DFT results

When SnGe$_{2}$HfO$_{8}$ (Cmm2) is calculated with DFT (PBEsol), the volume is 11 Å³ per atom.
We ran MACE-MPA-0 (machine-learned potential) on RuFeNiSi6 (Imm2) and found that its volume is 14 Å³ per atom.
In experiments on unstrained SrTiO3 (Pm-3m), the volume is 11.91 Å³/atom (diffraction). When SrTiO$_{3}$ (Amm2) (ε$_{biax}$ = +1% in the (010) plane) is calculated with DFT (r2SCAN), the volume is 12 Å³ per atom.
We ran DFT (PBE) on Re (P6$_{3}$/mmc) ([0001] axis strained uniaxially by +1%) and found that its volume is 15 Å³ per atom.